First-principles data

Calculations on Sc2Y2AlN5 [R3m] with PBEsol (remark: doubtful: the gap is so narrow that the bands may be crossed or inverted) yield a calculated energy gap of 0.0 eV.
Calculations on MgCd2ZnTe4 [Cm] with HSE06@PBE yield a calculated energy gap of 1.7 eV.
Calculations on GeSiO4 [P63] (+1.5% uniaxial strain along [0001]) with PBEsol yield a calculated energy gap of 4.3 eV.
Calculations on Ca2SnGeF8 [P4mm, No. 99] with optB86b-vdW yield a calculated energy gap of 3.8 eV.
Calculations on Cs2YAsSe [P-6m2] (-1% biaxial strain in the (0001) plane) with PBE0 (remark: doubtful: the step to a band edge, which was taken from another method's bands, may not hold here) yield a calculated energy gap of 1.2 eV.
Calculations on Mg4PCl5 [P-62m] with r2SCAN yield a calculated energy gap of 3.4 eV.
With HSE06@PBE, we obtain for W3MoS8 [P-6m2] (remark: doubtful: the step to a band edge, which was taken from another method's bands, may not hold here) a calculated energy gap of 1.3 eV. Experiment gives Mo0.25W0.75S2 (alloy, P63/mmc) an optical gap of 1.9 eV (1 layer, reflectance contrast at room temperature).
Calculations on stishovite (SiO2) [P42/mnm] with PBE0@PBE yield a calculated energy gap of 8.6 eV. In experiments on it, the optical gap is 8.75 eV (single crystal, 290 K, optical absorption threshold).
With PBEsol, we obtain for cubic GaAs (+3% (001) biaxial strain) a calculated energy gap of 0.0 eV. In the lab, unstrained GaAs (sphalerite, F-43m) shows a band gap of 1.43 eV (at Γ).
Calculations on ZrI4 [P2/c, No. 13] (uniaxially strained by -2.4% along [100]) with rVV10 yield a calculated energy gap of 1.7 eV.
Calculations on WMoSe4 [P-6m2, No. 187] (+1% (0001) biaxial strain) with HSE06@PBE yield a calculated energy gap of 1.2 eV. Experimentally, Mo0.5W0.5Se2 (monolayer, P63/mmc) has an optical gap of 1.57 eV (monolayer, 300 K, photoluminescence).
Calculations on SbBN2 [C2/m] (-2.4% biaxial strain in the (100) plane) with B3LYP yield a calculated energy gap of 0.9 eV.
Calculations on W4SSe7 [P3m1, No. 156] (-1.2% (0001) biaxial strain) with PBE0@PBE yield a calculated energy gap of 1.8 eV.
With PBE+D3(BJ), we obtain for HfVSe4 [C2/m, No. 12] a calculated energy gap of 0.0 eV.
With PBEsol, we obtain for γ′-AlNi3 (lattice parameters set to MnNi3 values) a calculated energy gap of 0.0 eV. Measurements on unstrained AlNi3 (Cu3Au type, Pm-3m) find a band gap of 0 eV (a metal, no gap).
With r2SCAN, we obtain for CoFe2 [Fmmm, No. 69] (-3% (001) biaxial strain) a calculated energy gap of 0.0 eV.
Calculations on wurtzite AlSb (+1% biaxial strain in (11-20), no Poisson relaxation) with WC yield a calculated energy gap of 1.0 eV. Measurements on unstrained AlSb (phase not stated) find a band gap of 1.6 eV (indirect, conduction minimum near X).
Calculations on antifluorite K2Te (under an applied pressure of 1 GPa) with PBE yield a calculated energy gap of 2.3 eV.
With PBEsol0, we obtain for Li8O3S [P-42m, No. 111] a calculated energy gap of 4.3 eV.
Calculations on Li3As [P63/mmc] (on the lattice of Li3Sb) with GW (G₀W₀@PBE) yield a calculated energy gap of 1.3 eV.
Calculations on NbMoS2Se2 [Cm, No. 8] with rev-vdW-DF2 yield a calculated energy gap of 0.0 eV.
With HSE06@PBE, we obtain for Sn3GeSi2N8 [C2, No. 5] a calculated energy gap of 2.1 eV.
Calculations on ε-Hf3N2 (+2% biaxial strain in (0001), no Poisson relaxation) with r²SCAN+rVV10 yield a calculated energy gap of 0.0 eV.
With PBE, we obtain for Zr3Ti2O10 [I4/mmm, No. 139] a calculated energy gap of 1.4 eV.